r2SCAN gives orthorhombic barium monogermanide (Cmcm) (remark: doubtful: it includes the strain energy of another functional's geometry) a ΔH_f of -0.70 eV atom⁻¹. As measured, BN (P63/mmc) has a formation enthalpy of -250 kJ/mol (298 K, NIST-JANAF thermochemical tables). rev-vdW-DF2 gives h-BN (P63/mmc) (started as P63/mmc) a ΔH_f of -1.37 eV atom⁻¹. optB88-vdW gives monoclinic WVGeSi3 (Cm) a ΔH_f of -0.07 eV atom⁻¹. SevenNet-l3i5 (machine-learned potential) predicts that rhombohedral HgSiO3 (R32) has a ΔH_f of -1.37 eV atom⁻¹. PBE predicts that orthorhombic Tb2Fe3GaSn4 intermetallic (Cmc2_1) has a ΔH_f of -0.22 eV atom⁻¹. r2SCAN predicts that trigonal copper indium aluminum sulfide Cu2InAlS4 (P-3m1) has a ΔH_f of -0.66 eV atom⁻¹. PBE predicts that trigonal VPd2Te4Se2 (P3m1) (remark: doubtful: it includes the strain energy of another functional's geometry) has a ΔH_f of -0.21 eV atom⁻¹. PBEsol predicts that Nb2AgCu (P4mm) has a ΔH_f of 0.21 eV atom⁻¹. SCAN gives orthorhombic ordered Hf0.25Ti0.75Si (Pmmn) (remark: doubtful: it includes the strain energy of another functional's geometry) a ΔH_f of -0.50 eV atom⁻¹. PBEsol gives tetragonal barium cobalt palladium arsenide BaCoPdAs2 (I-4m2) (remark: not the ground state) a ΔH_f of -0.63 eV atom⁻¹. When MgSe (phase not stated) is measured, the formation enthalpy is -65.2 kcal/mol (298 K). PBE gives zinc-blende magnesium selenide a ΔH_f of -1.25 eV atom⁻¹. PBEsol gives Cs2Zn3N2Te (P6/mmm) (remark: doubtful: it includes the strain energy of another functional's geometry) a ΔH_f of -0.16 eV atom⁻¹. r2SCAN gives cubic ordered Mg0.5Cd0.5Ag (Fm-3m) a ΔH_f of -0.15 eV atom⁻¹. PBE+D3(BJ) predicts that trigonal Ga4TeSe2S (P3m1) has a ΔH_f of -0.50 eV atom⁻¹. PBE predicts that monoclinic CaHfPd7Hg3 intermetallic (Pm) (remark: doubtful: it includes the strain energy of another functional's geometry) has a ΔH_f of -0.35 eV atom⁻¹. PBE gives monoclinic CdMnSSe (Cm) (remark: doubtful: it includes the strain energy of another functional's geometry) a ΔH_f of -0.51 eV atom⁻¹. PBEsol predicts that cubic perovskite rubidium lead triiodide has a ΔH_f of -1.10 eV atom⁻¹. PET-OMat-S (machine-learned potential) gives Fe4As (P-43m) a ΔH_f of 0.71 eV atom⁻¹. optB88-vdW gives monoclinic CuGaI3Br (Cm) (remark: doubtful: it includes the strain energy of another functional's geometry) a ΔH_f of -0.64 eV atom⁻¹. rSCAN gives monoclinic TaWGe2Si2 (C2) (remark: doubtful: it includes the strain energy of another functional's geometry) a ΔH_f of -0.09 eV atom⁻¹. optB88-vdW predicts that CrPI (P-6m2) has a ΔH_f of -0.20 eV atom⁻¹. As measured, SiO2 (P41212) has a formation enthalpy of -909.5 kJ/mol (α-cristobalite, 298 K). r2SCAN gives alpha-cristobalite silicon dioxide a ΔH_f of -3.05 eV atom⁻¹. PBE predicts that cubic Au3Zn intermetallic (Pm-3m) has a ΔH_f of -0.13 eV atom⁻¹. r2SCAN predicts that MnP-type nickel monogermanide (remark: doubtful: it includes the strain energy of another functional's geometry) has a ΔH_f of -0.27 eV atom⁻¹. PET-MAD-S 1.6 (machine-learned potential) predicts that orthorhombic MoSeTe (Imm2) (Imm2 order with 55% unlike pairs) (remark: doubtful: it includes the strain energy of another functional's geometry) has a ΔH_f of -0.51 eV atom⁻¹. In the lab, SiS2 (Ibam) shows a formation enthalpy of -250.6 kJ/mol (298 K). PBE+D3 gives hexagonal silicon(IV) sulfide (P6_3/mmc) a ΔH_f of -0.20 eV atom⁻¹. PET-OMAD-S (machine-learned potential) gives YScAl2N4 (C2/m) a ΔH_f of -1.53 eV atom⁻¹. rev-vdW-DF2 gives Ge2Sc2Te5 (P3m1) a ΔH_f of -0.69 eV atom⁻¹. PBE predicts that hexagonal MoSSe (P-6m2) (remark: doubtful: it includes the strain energy of another functional's geometry) has a ΔH_f of -0.76 eV atom⁻¹. PET-MAD-S 1.6+D3(BJ) (machine-learned potential) gives rhombohedral ordered In0.8Al0.2P (R3m) a ΔH_f of -0.41 eV atom⁻¹. LDA predicts that trigonal tungsten tin sulfide WSnS4 (P3m1) has a ΔH_f of -0.52 eV atom⁻¹. PBE gives Cs2RbPb3I9 (P-3m1) a ΔH_f of -1.12 eV atom⁻¹.